Simulation summary

Experiment gives SnTe (Fm-3m) a longitudinal speed of sound of 3.23 km/s (298 K), a transverse speed of sound of 1750 m/s, or 1.75 km/s (ultrasonic pulse echo) and a Debye temperature of 130 K (calorimetric, specific heat). vdW-DF gives rock-salt tin monotelluride a longitudinal sound velocity v_l (polycrystalline) of 3.451 km s⁻¹, a S-wave velocity of the polycrystalline material of 2.069 km s⁻¹ and a Debye temperature from elastic constants of 206.6 K.

vdW-DF-C09 gives a (010) slab of brannerite-type cadmium metavanadate (space group C2/m, No. 12) (5.3 Å film) an E_vac − E_CBM of 4.9 eV.

PBEsol predicts that Ge at the As position in CuPt-ordered Ga2AsSb (1 in 7) has an energy of substitution of 0.7 eV.

PBE gives Zn at the Co position in C15 TaCo2 (1 in 16) an energy of substitution of 0.4 eV.

PBEsol gives a (11-20) slab of delta-tungsten mononitride (space group P-6m2, No. 187) (7.2 Å film) an electronic density of states near the Fermi level (within about 0.2 eV) of 0.625 states/eV per atom.

LDA gives Hf at the Ti position in ZrTiTe4 (space group P2/m, No. 10) (1 in 4) an electronic density of states near the Fermi level (within about 0.4 eV) of 0.416 states/eV per atom.

r²SCAN+SOC predicts that TaNb3AsP3 (space group Pmm2) has an electronic density of states near the Fermi level (within about 0.4 eV) of 0.216 states/eV per atom.

LDA+U gives Sr2ScVO6 (space group I4/m, No. 87) (remark: doubtful) an electron effective mass m* of 0.93 m_e.

In experiments on InP (cubic, F-43m), the electron affinity is 4.4 eV. LDA predicts that a (10-10) slab of wurtzite indium(III) phosphide (10.7 Å film) has an E_vac − E_CBM of 4.3 eV.

When BaF2 (Fm-3m) is measured, the volume is 19.86 Å³/atom (diffraction). LDA predicts that cubic BaF2 (space group Fm-3m) has an atomic volume of 18 Å³/atom.

PBEsol gives TiTaGeSi3 (space group C2) a cell length a of 4.818 Å, a lattice constant b of 8.323 Å, a unit-cell edge length c of 4.947 Å, a calculated density of 7.389 g/cc, a mean distance to the closest neighbouring atom of 2.555 Å and a conventional unit cell angle β of 119.1 degrees.

r2SCAN predicts that a sheet of HfSSe (space group Cm) (2 layers) has an E_vac − E_CBM of 5.1 eV.

r2SCAN predicts that a neutral Ge vacancy (next to 2 Ge and 2 Si) in Ge3Si (space group P-1) (32-atom cell) has a calculated widest DOS gap near the Fermi level E_F of 0.218 eV and a calculated gap between the highest occupied and lowest unoccupied levels of 0.000 eV.

PET-OMAD-S+D3(BJ) (machine-learned potential) predicts that InGa2Al2Sb5 (space group Imm2, No. 44) (remark: without LO-TO splitting) has a highest phonon wavenumber at q = 0 (without LO–TO splitting) of 330 cm⁻¹.

In experiments on ZrO2 (phase not stated), the electron affinity is 2.5 eV. PBEsol predicts that a (001) slab of zirconium oxide (space group Pnma, No. 62) (19.4 Å film) has an E_vac − E_CBM of 2.4 eV.

When Al (Fm-3m) is measured, the mean surface energy is 0.98 J/m². LDA gives a (111) slab of face-centered cubic aluminum (7.0 Å film) (remark: doubtful: it includes the strain energy of another functional's geometry) a γ_surf of 0.9 J m⁻².

SevenNet-0 (machine-learned potential) gives InGaSb2 (space group C222, No. 21) a formation energy from the elements of 0.0 eV atom⁻¹.

LDA gives a (111) slab of cubic argentous oxide (space group Pn-3m, No. 224) (10.9 Å film) an E_vac − E_CBM of 5.1 eV.

PBE gives YSc2AlN4 (space group R3m, No. 160) (remark: doubtful: the gap is so narrow that the bands may be inverted) a directionally averaged hole effective mass (harmonic mean) of 0.418 m_e.

PBEsol predicts that LaIrP (space group I41md, No. 109) has an atomic volume of 20 Å³/atom.

PBEsol predicts that HfGe2N4 (space group R3m) has a cell length a of 6.007 Å, a unit-cell edge length c of 15.00 Å, a calculated density of 8.070 g/cc, a mean distance to the closest neighbouring atom of 1.975 Å and a mean interatomic distance between germanium and its 3 nearest neighbouring atoms of 1.965 Å.

When Sn (white tin, I41/amd) is measured, the work function is 4.4 eV. BLYP gives a (110) slab of face-centered cubic tin (6.8 Å film) an electron work function of 3.7 eV.

r2SCAN predicts that Sb at the Sn position in HfSn3S8 (space group R-3m, No. 166) (1 in 6) has an energy of substitution of 0.9 eV.

LDA predicts that a 2D sheet of ScNbS2Se2 (space group C2/m, No. 12) (1 layer) has an electronic density of states near the Fermi level (within about 0.2 eV) of 0.182 states/eV per atom.

LDA gives N substituting for C (6-fold site) in Sc4C3 (space group R-3m) (4.76% N) a calculated gap between the highest occupied and lowest unoccupied levels of 0.000 eV.

PW91 predicts that a 2D sheet of MoNbS4 (remark: doubtful) has an electronic density of states near the Fermi level (within about 0.4 eV) of 0.464 states/eV per atom.

PET-OMAD-S (machine-learned potential) predicts that Mg2CdZn3S3Se3 (space group P31m, No. 157) has an atomic volume of 23 Å³/atom.

AM05 predicts that a slab cut parallel to the (111) plane of NbZn3 (about 9 Å thick, with Ir for the outermost Zn) has an electron work function of 5.1 eV.

PBE predicts that a slab cut parallel to the (0001) plane of cobalt (about 8 Å thick, with Cu for the outermost Co) has a magnetization M of 0.8 Bohr magnetons per atom.

PBEsol predicts that a (11-20) slab of MnNbAs2 (space group P-3m1, No. 164) (3.4 Å film) has a magnetization M of 0.9 Bohr magnetons per atom.

PBE gives Ga4P3As (space group Amm2, No. 38) a calculated density of 4.308 g/cc, a mean distance to the closest neighbouring atom of 2.395 Å, a cell length a of 3.936 Å, a lattice constant b of 7.869 Å, a unit-cell edge length c of 11.12 Å and a mean interatomic distance between gallium and its 4 nearest neighbouring atoms of 2.409 Å.

As measured, AlSb (zincblende, F-43m) has a work function of 4.86 eV. PBEsol gives a (100) slab of aluminum antimonide (space group I-4m2, No. 119) (10.9 Å film) an electron work function of 4.3 eV.